r2SCAN gives Hf5Co4Zn (P4/mmm) (remark: doubtful) an elastic constant C44 of 83.46 GPa, a Poisson's ratio (Hill average) of 0.270, a longitudinal speed of sound in a polycrystal of 4.523 km/s, a transverse speed of sound in a polycrystal of 2.540 km/s and an elastic Debye temperature of 332.1 K. PBEsol predicts that the (1 0 0) face of ZrNb2N (P4/nmm, no. 129) (6.6 Å film) has a work function of 3.54 eV. PBEsol gives neutral Si on the Fe site (Si_Fe) (14-fold site) in Fe12B5Si (Immm, no. 71) (36-atom cell, from the pure elements) a defect formation energy of 0.32 eV. r2SCAN gives the (0 0 1) face of FeCo5Ga6 (Immm, no. 71) (12.0 Å film) a density of states within about 0.2 eV of the Fermi level of 0.562 states/eV per atom. PBEsol predicts that TiTa2Ru4Al (R-3m, no. 166) has an energy of formation of -0.63 eV/atom. HISS gives the (0 0 1) face of scheelite-type ScVO4 (I41/a, no. 88) (7.9 Å film) a theoretical band gap of 4.75 eV. Experiment gives bulk ScVO4 (I41/amd) an optical gap of 3.49 eV (77 K, lowest band of the luminescence excitation spectrum). HSE06 gives Zn substituting for Al (site 1 of 2) in TiCoAl (P63/mmc) (1 in 12) a substitution energy of 0.59 eV. r2SCAN predicts that Sr incorporated on the La sublattice (Sr_La) in La3Ru2 (R-3c, no. 167) (1 in 18) has a density of states within about 0.4 eV of the Fermi level of 0.597 states/eV per atom. HSE06 gives the (1 1 0) face of Ta5W4Ru (P4/mmm, no. 123) (6.8 Å film) a work function of 4.91 eV. r2SCAN+rVV10 gives RuIr2Co2 (R-3m, no. 166) a net moment of 0.95 μB/atom. HSE06 predicts that the (1 1 0) face of BeH2 (I-42d, no. 122) (8.3 Å film) has a surface energy of 0.92 J/m2. r2SCAN predicts that the (1 0 0) face of Ti3Ta (Imm2, no. 44) (8.4 Å film) has a work function of 3.45 eV. PBEsol predicts that Pb incorporated on the Ga sublattice (Pb_Ga) in In3GaNAs3 (P1, no. 1) (1 in 4) has a substitution energy of 1.25 eV. PBEsol predicts that a neutral Ca vacancy in CaC6 (P63/mmc) (42-atom cell) has a density of states within about 0.4 eV of the Fermi level of 0.208 states/eV per atom. LDA gives P incorporated on the S sublattice (P_S) (site 3 of 3) in Zn5S3Te2 (R3m, no. 160) (1 in 12) (remark: doubtful: it includes the strain energy of another functional's geometry) a substitution energy of 1.54 eV. MS0 gives the (0 1 0) face of Ca2PdAu (P21/m, no. 11) (4.5 Å film) (remark: doubtful: it includes the strain energy of another functional's geometry) a surface energy of 0.88 J/m2.